Simulation summary

formula & symmetry & system & functional & remark & result & expt. \\
\hline
ordered Sn$_{0.5}$Ge$_{0.5}$ (001) surface & Pmma, no. 51 & 18.8 Å film with H-terminated surfaces & GGA-PBE & doubtful & density of states within about 0.2 eV of the Fermi level 0.056 states/eV per atom & - \\
SrGaAl & P$\bar{6}$m2, no. 187 & - & GGA-PBEsol & - & density of states within about 0.2 eV of the Fermi level 0.537 states/eV per atom; mean Fermi velocity 4.729 10⁵ m/s & - \\
body-centered cubic molybdenum & - & - & LDA & - & density of states within about 0.2 eV of the Fermi level 0.638 states/eV per atom; mean Fermi velocity 7.865 10⁵ m/s & - \\
Ta$_2$W$_2$CN$_3$ (11$\bar{2}$0) surface & P3m1, no. 156 & slab thickness = 7.3 Å & r²SCAN & doubtful: it includes the strain energy of another functional's geometry & surface energy 3.00 J/m² & - \\
TiVGe2Si2 & F222 & - & WC & - & density of states within about 0.4 eV of the Fermi level 0.384 states/eV per atom & - \\
zinc-blende ZnS (110) surface & F$\bar{4}$3m, no. 216 & slab thickness = 3.8 Å & rev-vdW-DF2 & - & ionization potential 6.24 eV & ionisation energy 7.5 eV ((110) face, photoemission) \\
hexagonal perovskite cesium magnesium chloride & - & - & AM05 & - & theoretical smallest direct gap 5.186 eV & band gap 8.5 eV \\
ordered Ge$_{0.5}$Si$_{0.5}$O$_2$ (100) surface & Pmn2$_1$, no. 31 & slab thickness = 5.6 Å & HSE06@PBE & - & ionization potential 9.45 eV & - \\
LaCuGe (11$\bar{2}$0) surface & P6$_3$/mmc, no. 194 & slab thickness = 8.6 Å & GGA-PBEsol & - & theoretical band gap 0.00 eV & - \\
Nb$_3$Sb & Pm$\bar{3}$n, no. 223 & - & r²SCAN & - & lattice constant a 5.278 Å & a = 5.262 Å (A15) \\
GaAl$_3$PAs$_3$ & R3m, no. 160 & neutral arsenic vacancy (site 2 of 3), 32 atoms per supercell & GGA-PBE & doubtful & net spin moment of the cell 0.095 μB; largest spin moment on one atom 0.004 μB & - \\
triclinic CaGe$_2$O$_5$ & - & neutral oxygen vacancy (site 5 of 5), 32-atom supercell, elemental reference states & MACE-MPA-0 (machine-learned potential) & doubtful & defect formation energy 3.91 eV & - \\